First-principles data

## scandium iodide in No. 148, -3% biaxial strain parallel to (0001)
rVV10 results
volume: 36.2 Å³/atom

## Ba3Eu3Ca2Mg4 in No. 139
r2SCAN results
remark: not the ground state
density of states within about 0.4 eV of the Fermi level: 1.765 states/eV per atom
spin polarisation near the Fermi level: 43.84 %
highest zone-centre vibration of the computed cell: 166.2 cm⁻¹
largest spin moment on one atom: 7.104 μB
energy of mixing from Ba3CaMg2 and Eu3CaMg2 in the P4/mmm structure: 24.41 meV/atom

## Y2Pt3NiAl2 in No. 156
PET-OMat-S (machine-learned potential) results
formation energy: -1.04 eV/atom

## LaCaNiCu in Amm2
r2SCAN results
density: 5.383 g/cm³
mean distance to the nearest neighbour: 2.760 Å
lattice constant a: 4.141 Å
lattice constant b: 3.997 Å
lattice constant c: 11.23 Å
mean distance from the Ca site to its 7 nearest neighbours: 3.066 Å

## WRuCoNi in No. 47, +3% biaxial strain parallel to (001)
HSE06 results
net magnetic moment: 0.46 μB/atom

## tantalum nitride in No. 221
MS0 results
density of states within about 0.4 eV of the Fermi level: 0.641 states/eV per atom

## Cu2AlGaSTe3 in P1
LDA results
computed band gap: 0.57 eV

## MAX-phase Mo2GaC, uniaxial [1-100] strain of -1%
PET-OMat-S (machine-learned potential) results
volume: 13.4 Å³/atom

## indium phosphate in No. 141
SevenNet-0+D3(BJ) (machine-learned potential) results
shear modulus (Hill average): 58.88 GPa
Young's modulus (Hill average): 156.7 GPa
elastic constant C11: 236.6 GPa
elastic constant C12: 53.42 GPa
elastic constant C13: 130.4 GPa
elastic constant C33: 378.2 GPa

## Rb4I3BrF4 in No. 38
r2SCAN results
computed smallest direct gap: 2.058 eV

## Al3B2P3As2 in No. 160, +1.5% biaxial strain parallel to (0001)
PBEsol results
lowest optical phonon at the zone centre (negative if imaginary): 63.06 cm⁻¹

## Mg3HgTe4 in P-43m
rev-vdW-DF2 results
volume: 34.3 Å³/atom

## chalcopyrite lithium thioindate
HISS results
computed band gap: 3.76 eV
measured: LiInS2 (orthorhombic wurtzite-type (beta-NaFeO2 type), Pna21): band gap = 3.57 eV (single crystal, 300 K, optical absorption edge)

## Ga2SnTe in No. 122
HSEsol+SOC results
hole mass (harmonic mean over directions): 0.067 m_e

## CaAlSi in No. 109
r2SCAN+SOC results
density of states within about 0.2 eV of the Fermi level: 0.336 states/eV per atom

## Bi2CrAlO6 in No. 146
r2SCAN results
lowest optical phonon at the zone centre (negative if imaginary): 79.72 cm⁻¹

## CaLa2Ir in R3m
PET-OMat-S (machine-learned potential) results
remark: without LO-TO splitting
highest zone-center phonon frequency: 133 cm-1

## Sc3NiCu2 in No. 65
LDA results
computed band gap: 0.00 eV

## Zr2N in No. 141, +4.5% biaxial strain parallel to (001)
PBEsol results
lowest optical phonon at the zone centre (negative if imaginary): 164.2 cm⁻¹

## ordered Sn0.5Ge0.5O2 in No. 119
r2SCAN results
volume: 12.0 Å³/atom

## CdGeBi2 in No. 122
PET-OMAD-S (machine-learned potential) results
volume: 34.3 Å³/atom

## arsenic monoselenide in No. 166
LDA results
volume: 20.6 Å³/atom
measured: AsSe (P21/c): volume = 26.63 Å³/atom (diffraction)

## alpha-carbon monoxide, under an applied pressure of 0.5 GPa
r2SCAN+D3(BJ) results
computed smallest direct gap: 6.361 eV

## SrAc2S2H4 in I4/mmm
PBEsol+D3(BJ)+SOC results
lowest optical phonon at the zone centre (negative if imaginary): 59.43 cm⁻¹

## tetragonal yttrium oxyfluoride, +3% shear, axes [110] and [001]
PBEsol results
energy relative to the unstrained cell: 1.273 meV/atom
shear stress: 1.035 GPa

## VSn2S6 in No. 148
rVV10 results
volume: 21.8 Å³/atom

## Ag2HgSiSe4 in No. 121, +4.5% shear, axes [110] and [001]
HSE06 results
computed band gap: 0.87 eV

## MgAgAs-type LuNiSb, under an applied pressure of 4 GPa
r2SCAN results
computed band gap: 0.33 eV

## Cs2GeP2 in No. 72, -3.6% biaxial strain parallel to (100)
r2SCAN+SOC results
volume: 33.2 Å³/atom

## NaAgAl2S2Te2 in No. 5
HSE06 results
computed band gap: 2.76 eV

## Hg2Zn2STe3 in Pm, at 2 GPa
SOGGA results
volume: 27.4 Å³/atom

## NiPbO3 in No. 148
HSEsol results
bulk modulus: 30 GPa